Computed values

Crystal; Symmetry; Theory; Remark; Result; measured
tetragonal Rb2MnBrCl4; P4/mmm, no. 123; r²SCAN+U+rVV10; -; "highest magnetic moment on any atom 3.74 μB; Js 0.00 T; energetic preference for ferromagnetism over the lowest-lying alternative ordering -61 meV per magnetic atom"; -
monoclinic MnAl2SiO6; C2, no. 5; r²SCAN+U; -; "highest magnetic moment on any atom 4.18 μB; energetic preference for ferromagnetism over the lowest-lying alternative ordering -35.9 meV per magnetic atom"; -
hexagonal TlNiBr3; P6_3/mmc, no. 194; r²SCAN+rVV10; -; "highest magnetic moment on any atom 1.46 μB; Js 0.00 T; energetic preference for ferromagnetism over the lowest-lying alternative ordering -146 meV per magnetic atom"; -
tetragonal CaMn2Si2C; P4/mmm, no. 123; r2SCAN meta-GGA; -; "highest magnetic moment on any atom 2.49 μB; Js 0.00 T; magnitude of the spin polarisation P at the Fermi energy 0.0 %; energetic preference for ferromagnetism over the lowest-lying alternative ordering -31 meV per magnetic atom"; -
orthorhombic OsOBr; Pmmn, no. 59; r²SCAN+D3; -; "highest magnetic moment on any atom 0.54 μB; Js 0.00 T; magnitude of the spin polarisation P at the Fermi energy 0.0 %; energetic preference for ferromagnetism over the lowest-lying alternative ordering -2 meV per magnetic atom"; -
orthorhombic RhIrO4; Cmmm, no. 65; r2SCAN meta-GGA; the magnetic order is undecided; "highest magnetic moment on any atom 0.16 μB; Js 0.08 T; magnitude of the spin polarisation P at the Fermi energy 27 %; energetic preference for ferromagnetism over the lowest-lying alternative ordering 3.1 meV per magnetic atom"; -
cubic NiInCl3; Pm-3m, no. 221; HSE06+D3; -; "highest magnetic moment on any atom 1.65 μB; Js 0.00 T; energetic preference for ferromagnetism over the lowest-lying alternative ordering -147 meV per magnetic atom"; -
monoclinic K3Fe4S6; C2/m, no. 12; DFT (PBEsol); -; "highest magnetic moment on any atom 2.27 μB; Js 0.00 T; magnitude of the spin polarisation P at the Fermi energy 0.0 %; energetic preference for ferromagnetism over the lowest-lying alternative ordering -58 meV per magnetic atom"; -
tetragonal Mn4CrS5; I-4, no. 82; r²SCAN+rVV10; the magnetic order is undecided; "highest magnetic moment on any atom 4.09 μB; Js 0.00 T"; -
monoclinic Li4GaCr3O8; P2/m, no. 10; r²SCAN+U; -; "highest magnetic moment on any atom 2.43 μB; Js 0.00 T; energetic preference for ferromagnetism over the lowest-lying alternative ordering -33 meV per magnetic atom"; -
NaNi3AlO5; P21/m; r2SCAN meta-GGA; -; "highest magnetic moment on any atom 1.60 μB; Js 0.00 T; energetic preference for ferromagnetism over the lowest-lying alternative ordering -113 meV per magnetic atom"; -
Ni(OH)2; Pmn21; r²SCAN+U+rVV10; -; "highest magnetic moment on any atom 1.69 μB; Js 0.00 T; energetic preference for ferromagnetism over the lowest-lying alternative ordering -26 meV per magnetic atom"; Ni(OH)2 (beta, brucite type, P-3m1): ordered moment 2 μB (powder, for Ni, neutron diffraction)
2H-niobium disulfide; P6_3/mmc, no. 194; r²SCAN+D4; the magnetic order is undecided; "highest magnetic moment on any atom 0.43 μB; Js 0.16 T; magnitude of the spin polarisation P at the Fermi energy 71 %; energetic preference for ferromagnetism over the lowest-lying alternative ordering 1 meV per magnetic atom"; -
Gd4AuO4N; P-3m1; r2SCAN meta-GGA; -; "highest magnetic moment on any atom 6.88 μB; Js 0.00 T; energetic preference for ferromagnetism over the lowest-lying alternative ordering -3 meV per magnetic atom"; -
tetragonal Ge2MoO6; P4_2/mnm, no. 136; r²SCAN+U; -; "highest magnetic moment on any atom 1.11 μB; Js 0.00 T; energetic preference for ferromagnetism over the lowest-lying alternative ordering -8.4 meV per magnetic atom"; -
TiHg; P4/mmm; r2SCAN meta-GGA; -; "highest magnetic moment on any atom 0.95 μB; Js 0.00 T; magnitude of the spin polarisation P at the Fermi energy 0.0 %; energetic preference for ferromagnetism over the lowest-lying alternative ordering -5 meV per magnetic atom"; -